AgZn₃ (P-6m2), (0001) plane strained biaxially by +2.4%
functional: PBE+D4
volume: 15 Å³/atom

Mo₅N₈W₃ (P-3m1), -3% strain applied along the [1-100] axis
functional: DFT-PBEsol
volume: 10 Å³/atom

CaCu5-type LaNi5 (P6/mmm)
functional: RPBE
volume: 15 Å³/atom
observed: volume 14.42 Å³/atom (diffraction)

BiBr₄Li (R-3m)
functional: vdW-DF-C09
volume: 27 Å³/atom

21R-CSi (R3m), +1.5% strain applied along the [1-100] axis
functional: SevenNet-l3i5 (machine-learned potential)
volume: 11 Å³/atom
observed: unstrained CSi (P3m1): volume 10.33 Å³/atom (diffraction)

CrMo₅N₆ (C2/m)
functional: DFT-PBEsol
volume: 10 Å³/atom

AsIn₂P (P3m1)
functional: AM05
volume: 27 Å³/atom

AgCuLiS₂ (C2/m)
functional: DFT-PBE
volume: 20 Å³/atom

AlGa₂N₃ (P6₃mc)
functional: PET-MAD-S 1.6 (machine-learned potential)
volume: 11 Å³/atom

sphalerite-type CdTe
functional: PBE+D3(BJ)
volume: 35 Å³/atom
observed: volume 34.01 Å³/atom (diffraction)

AgB₂Co (Amm2)
functional: DFT-PBEsol
volume: 10 Å³/atom

InScSe₃ (P6₃/mmc)
functional: DFT-PBEsol
volume: 26 Å³/atom

AgK₂Se₄V (Fddd)
functional: DFT-PBEsol
volume: 28 Å³/atom
observed: volume 28.67 Å³/atom (diffraction)

AlAs₃Ga₂ (Imm2), +3% strain applied along the [010] axis
functional: DFT-PBEsol
volume: 23 Å³/atom

SnGeSi8 (R3m)
functional: GFN1-xTB (tight binding)
volume: 23 Å³/atom

stannite-type CdCu₂Se₄Sn
functional: DFT (LDA)
volume: 23 Å³/atom
observed: volume 24.26 Å³/atom (diffraction)

Ge₃Pt₄Si (Pm), (010) plane strained biaxially by -1%
functional: DFT-PBEsol
volume: 16 Å³/atom

Ni₅Th (P6/mmm), (0001) plane strained biaxially by -0.75%
functional: DFT-PBEsol
volume: 13 Å³/atom
observed: unstrained Ni5Th (P6/mmm): volume 14.02 Å³/atom (diffraction)

MoO₆Sr₂Ti (I4/m), -3% strain applied along the [100] axis
functional: DFT-PBE
volume: 12 Å³/atom

beta-NNbO, (001) plane strained biaxially by -1.5%
functional: DFT-PBEsol
volume: 10 Å³/atom
observed: unstrained NNbO (P21/c): volume 10.65 Å³/atom (diffraction)

hcp Os, 7.5 GPa
functional: DFT-PBE
volume: 14 Å³/atom
observed: Os (P63/mmc) at ambient pressure: volume 13.98 Å³/atom (diffraction)

GaB5As6 (Pmm2), -1% uniaxial strain along [001]
functional: MACE-MPA-0 (machine-learned potential)
volume: 15 Å³/atom

Al₂CNTi₄ (P-3m1)
functional: DFT-PBEsol
volume: 13 Å³/atom

tetragonal LaOCl (P4/nmm), +3% biaxial strain in the (100) plane
functional: PET-OMAD-S (machine-learned potential)
volume: 20 Å³/atom
observed: unstrained LaOCl (P4/nmm): volume 19.47 Å³/atom (293 K, diffraction)

Cu3Au-type Ir₃Pa
functional: DFT-PBEsol
volume: 16 Å³/atom
observed: volume 16.57 Å³/atom (diffraction)

AlGa (P4/mmm), 2 GPa
functional: rVV10
volume: 17 Å³/atom

AgCoSi₂ (Pmn2₁)
functional: vdW-DF-C09
remark: doubtful: it relaxed to a cell whose proportions differ from the given one's by over 8%
volume: 14 Å³/atom

N₂NbTa (P-6m2), (0001) plane strained biaxially by -1.2%
functional: DFT-PBEsol
volume: 10 Å³/atom

Cr₃InN₄ (Pm-3m)
functional: DFT-PBE
remark: not the ground state
volume: 10 Å³/atom

delafossite CuO₂Sc (R-3m), 6 GPa
functional: rigid-ion Morse (force field)
volume: 16 Å³/atom
observed: CuO2Sc (R-3m) at ambient pressure: volume 12.75 Å³/atom (diffraction)

cubic LaFeO3 (Pm-3m), at 5 GPa
functional: PBEsol+U
remark: doubtful
volume: 12 Å³/atom
observed: LaFeO3 (Pnma) at ambient pressure: volume 12.10 Å³/atom (50 K, diffraction)

NbO₄Sc (P-4m2)
functional: PET-OMat-S (machine-learned potential)
volume: 11 Å³/atom